Computed values

[HSE06] monoclinic Ba2LaNbO6 (barium lanthanum niobium oxide) (No. 14): calculated largest gap near E_F = 4.594 eV, calculated E_gap (HOMO-LUMO) = 4.594 eV
[HISS] PbCd2Te3 (Pmn21): calculated largest gap near E_F = 1.964 eV, calculated E_gap (HOMO-LUMO) = 1.964 eV
[vdW-DF2] monoclinic Na2Ti6O13 (sodium hexatitanate) (No. 12): calculated largest gap near E_F = 3.029 eV, calculated E_gap (HOMO-LUMO) = 3.029 eV [expt.: band gap 3.5 eV (powder)]
[B3PW91] monoclinic UPb2TeO8 (No. 14), neutral Te(Pb), 24-atom cell (remark: doubtful): calculated largest gap near E_F = 1.909 eV
[HSE06] orthorhombic perovskite zinc metagermanate, B(Ge), 1 in 8: calculated largest gap near E_F = 2.824 eV, calculated E_gap (HOMO-LUMO) = 2.824 eV, M_tot per cell = 1 μB, highest spin magnetic moment among all atomic sites = 0.432 μB
[HSE06] SrSiO3 (Pm-3m), Gd substituting for Sr, 1 in 8: calculated largest gap near E_F = 4.281 eV, calculated E_gap (HOMO-LUMO) = 0.000 eV
[HSE06] monoclinic Fr2Na3I5 (francium sodium iodide) (No. 12), Mg(Na) (6-fold site), 1 in 9: calculated largest gap near E_F = 2.859 eV, calculated E_gap (HOMO-LUMO) = 0.904 eV, M_tot per cell = 1 μB
[HSE06] Al3BNP3 (Cm), S substituting for N, 16.7% S: calculated largest gap near E_F = 1.022 eV, calculated E_gap (HOMO-LUMO) = 0.000 eV
[HISS] Cd2Sn2As3Sb (C2): calculated largest gap near E_F = 0.401 eV, calculated E_gap (HOMO-LUMO) = 0.401 eV
[MN15-L] thortveitite-type In2Ge2O7 (C2/m), Ta substituting for In, 25% Ta: calculated largest gap near E_F = 2.486 eV, calculated E_gap (HOMO-LUMO) = 0.675 eV [expt.: undoped In2Ge2O7 (C2/m): band gap 4.43 eV]
[HSE06+D3(BJ)] SbAsS3 (Pnma), Pb substituting for Sb, 1 in 8 (remark: doubtful: the cells may differ in a second way, such as a distortion that only some of them made, so their differences needn't come from the stated change): calculated largest gap near E_F = 1.785 eV, calculated E_gap (HOMO-LUMO) = 0.000 eV [expt.: SbAsS3 (amorphous): optical gap 1.87 eV (film, 298 K, indirect allowed Tauc fit, after 532 nm laser illumination, optical transmission)]
[HISS] 4H-zinc sulphide (No. 186), Sn(Zn) (site 1 of 2), 25% Sn: calculated largest gap near E_F = 1.331 eV, calculated E_gap (HOMO-LUMO) = 1.331 eV [expt.: undoped ZnS (4H, P63mc): band gap 3.85 eV]
[r2SCAN] orthorhombic BaSe3 (barium triselenide) (No. 63), As(Se) (5-fold site), 1 in 24: calculated largest gap near E_F = 0.367 eV, calculated E_gap (HOMO-LUMO) = 0.367 eV [expt.: undoped BaSe3 (P-421m): band gap 1.6 eV (powder, optical absorption edge)]
[r2SCAN+rVV10] monoclinic MgCd3Zn2O6 (magnesium cadmium zinc oxide) (No. 8), Hg(Cd) (site 1 of 3), 1 in 6: calculated largest gap near E_F = 0.831 eV, calculated E_gap (HOMO-LUMO) = 0.831 eV
[HSE06] trigonal In4Ga4P3As5 (No. 156), Sn(P) (next to 3 Ga and 1 In), 1 in 9: calculated largest gap near E_F = 0.464 eV, calculated E_gap (HOMO-LUMO) = 0.000 eV
[PBEsol] rhombohedral CsScS2 (cesium scandium sulfide) (No. 160), neutral V(S) (site 1 of 2), 28-atom cell (remark: doubtful: the moment doesn't fit the electron count, so bands are partly filled on this k-mesh): calculated largest gap near E_F = 1.729 eV, calculated E_gap (HOMO-LUMO) = 0.000 eV